First-principles data

monoclinic Cu$_{4}$SiGeTe$_{6}$ [Cm], -2.4% biaxial strain in the (100) plane | MACE-MPA-0 (machine-learned potential) | cell volume per atom 26.5 Å³ per atom
TaRh [Pnma] | PBEsol | cell volume per atom 15.5 Å³ per atom
orthorhombic Ti$_{5}$CrMn$_{6}$ [Immm], at 7.5 GPa | CHGNet 0.3.0 (machine-learned potential) | cell volume per atom 12.4 Å³ per atom
orthorhombic VPd$_{4}$Au$_{3}$ [Fmmm], -3% biaxial strain in the (001) plane | PBEsol | cell volume per atom 14.9 Å³ per atom
rhombohedral CaIn$_{2}$SrCl$_{6}$ [R3] | PET-OMAD-S (machine-learned potential) | cell volume per atom 30.9 Å³ per atom
hexagonal TmZnAl [P6$_{3}$/mmc] | PBEsol | cell volume per atom 19.8 Å³ per atom
orthorhombic In$_{7}$Pb$_{5}$ [Pmm2], +0.75% biaxial strain in the (001) plane | PBEsol | cell volume per atom 27.8 Å³ per atom
orthorhombic Hf$_{2}$ZrTi$_{3}$Sn$_{3}$ [Amm2] | optB88-vdW | cell volume per atom 20.7 Å³ per atom
tetragonal Ba$_{2}$SrTlO [P4/mmm] | BLYP | cell volume per atom 33.9 Å³ per atom
tetragonal LaPdAuSn$_{2}$ [P4/nmm] | vdW-DF-C09 | cell volume per atom 23.1 Å³ per atom
tetragonal TaCu$_{2}$Al$_{5}$ [I4/mmm] | PBEsol | cell volume per atom 14.3 Å³ per atom
cubic PdGe [F$\bar{4}$3m] | HSE06 | cell volume per atom 21.7 Å³ per atom [experiment: PdGe (Pnma): volume 15.75 Å³/atom (diffraction)]
trigonal Mn$_{2}$Fe$_{3}$Al$_{4}$ [P$\bar{3}$m1], at 4 GPa | PBEsol | cell volume per atom 11.6 Å³ per atom
rhombohedral CsOsBr$_{6}$ [R$\bar{3}$m] | BLYP | cell volume per atom 40.9 Å³ per atom
orthorhombic Hf$_{7}$AlC$_{2}$N$_{2}$ [Pmm2], at 4 GPa | PBEsol | cell volume per atom 14.7 Å³ per atom
hexagonal ordered Li$_{3}$As$_{0.5}$P$_{0.5}$ [P$\bar{6}$m2] | HSE06 | cell volume per atom 15.1 Å³ per atom
tetragonal ordered Mg$_{0.5}$Zn$_{0.5}$S [P$\bar{4}$m2], +0.75% biaxial strain in the (001) plane | PBEsol | cell volume per atom 20.9 Å³ per atom
monoclinic Cd$_{2}$GeSe$_{4}$ [C2] | PBEsol (remark: doubtful: it relaxed to a cell whose proportions differ from the given one's by over 8%) | cell volume per atom 25.9 Å³ per atom
Y4SnSbS2 [P2/m], -0.8% biaxial strain in the (010) plane | PBEsol | cell volume per atom 24.2 Å³ per atom
monoclinic B$_{5}$N$_{3}$As$_{2}$ [Cm], -1% biaxial strain in the (001) plane | r2SCAN | cell volume per atom 8.5 Å³ per atom
rhombohedral Sc$_{4}$CoZnAlGa [R3m] | PET-OMat-S (machine-learned potential) | cell volume per atom 18.2 Å³ per atom
tetragonal Sc$_{5}$Ag$_{4}$In [P4/mmm], +2.25% biaxial strain in the (001) plane | PBEsol | cell volume per atom 20.1 Å³ per atom
monoclinic AuP$_{3}$O$_{8}$ [C2/m] | AM05 | cell volume per atom 13.5 Å³ per atom
tetragonal MnGe$_{2}$ [P4/mmm], spins alternating (110) planes | PBEsol | cell volume per atom 14.4 Å³ per atom
MgCuZn2O4 [I-42m], at 4 GPa | r2SCAN | cell volume per atom 11.5 Å³ per atom
tetragonal V$_{2}$CoPd$_{9}$ [P4/mmm] | PET-OMat-S (machine-learned potential) | cell volume per atom 14.6 Å³ per atom
NaCl-type ZrS | PBEsol | cell volume per atom 17.3 Å³ per atom [experiment: ZrS (P4/nmm): volume 19.88 Å³/atom (diffraction)]
stannite-type Cu$_{2}$HgSnS$_{4}$, -3% biaxial strain in the (001) plane | PET-OMat-S (machine-learned potential) | cell volume per atom 21.4 Å³ per atom
monoclinic BaAg$_{2}$TiSSe$_{3}$ [Cm] | PBEsol | cell volume per atom 25.3 Å³ per atom
PbCdSnTe3 [P3m1], +2.4% biaxial strain in the (0001) plane | vdW-DF3-opt2 | cell volume per atom 31.9 Å³ per atom
Zr2As2Te [Immm] | PET-OMat-S (machine-learned potential) | cell volume per atom 26.3 Å³ per atom
orthorhombic La$_{2}$YSbAs [Pmc2$_{1}$] | PET-MAD-S 1.6 (machine-learned potential) | cell volume per atom 29.5 Å³ per atom